Calculated properties

Within r²SCAN, the 151Eu Mössbauer spectrum of AlEuH₅ (space group P2₁2₁2₁, No. 19) is found to have a europium isomer shift referenced to EuF₃ of -12.8 mm/s, a Mössbauer quadrupole coupling of europium of -3.32 mm/s, a Vzz(Eu) of -2.64 ×10²¹ V/m² and an EFG asymmetry parameter η at the Eu site of 0.34.
C16H16N4O (space group P-1) was studied in r2SCAN+rVV10, where its NN H–O separation equals 0.99 angstrom, its NN H–N separation equals 1.01 angstrom, its NN C–H separation equals 1.08 angstrom, its NN C–N separation equals 1.29 angstrom, its NN N–N separation equals 1.37 angstrom and its NN C–C separation equals 1.39 angstrom.
Ni6PdPt3 (space group P21/m) was studied in r²SCAN, where its average atomic basin volume of nickel from Bader analysis equals 10.3 Å³, its average atomic basin volume of palladium from Bader analysis equals 14.7 Å³ and its average atomic basin volume of platinum from Bader analysis equals 16.8 Å³.
AuAsO₄ (space group C2/c, No. 15) was studied in r2SCAN+SOC, where its VB spin splitting equals 0.00 meV, its coefficient α of the SOC-induced valence-band spin splitting equals 0.00 eV Å, its spin-orbit-induced spin splitting in the conduction band equals 0.00 meV and its linear spin-splitting coefficient of the conduction band equals 0.00 eV Å.
AlPt₃Ti (space group C2/c, No. 15) was studied in r²SCAN, where its elastic constant C46 equals -26.7 GPa.
Within r²SCAN, Ga₃CuIr₄La₂ (space group P4̄m2, No. 115) is found to have an average imaginary part of the interband relative permittivity (800–2500 nm) of 32.
Within r²SCAN, Os₂Ti₅ (space group R3̄m, No. 166) is found to have an unscreened plasma frequency of 3.39 eV, a Fermi velocity vF (rms) of 3.15 ×10⁵ m/s, a λ × ρ0 of 14.7 ×10⁻¹⁶ Ω m², a lowest free-carrier plasma energy of 2.86 eV, a largest principal plasma frequency of 3.62 eV and a ρλ along the most favorable axis of 12.7 ×10⁻¹⁶ Ω m².
TlCdIrH₆ (space group P312, No. 149) was studied in r²SCAN, where its magnitude of CQ(H) equals 0.087 MHz and its max. NQR freq. (H) equals 0.069 MHz.
ordered Sr₀.₂₅Ca₀.₇₅Te (space group Cmmm, No. 65) was studied in r2SCAN shifted to the HSE06 gap+SOC, where its long-wavelength index of refraction equals 2.41, its electronic part of the relative permittivity (εel) equals 5.80, its 589 nm refractive index equals 2.59, its long-wavelength birefringence equals 0.001, its Δn at 589 nm equals 0.002 and its photon energy at which the direct absorption coefficient reaches 1 μm⁻¹ equals 3.06 eV.
Within r²SCAN, K(HF)(H2PO4) (space group P21/c) is found to have a mean atomic volume of 12 Å^3/atom. Measurements on K(HF)(H2PO4) (P21/c) find a volume of 11.53 Å³/atom (292 K, diffraction).
Within r2SCAN+rVV10 shifted to the HSE06 gap, C₁₈H₁₆N₂O₄ (space group P1̄, No. 2) is found to have a long-wavelength index of refraction of 1.90, an electronic part of the relative permittivity (εel) of 3.60, a 589 nm refractive index of 2.02, a long-wavelength birefringence of 0.756, a Δn at 589 nm of 0.969 and a photon energy at which the direct absorption coefficient reaches 1 μm⁻¹ of 3.52 eV.
Within HSE06, PuHICl (space group R3m, No. 160) is found to have a calculated lowest direct bandgap of 3.00 eV.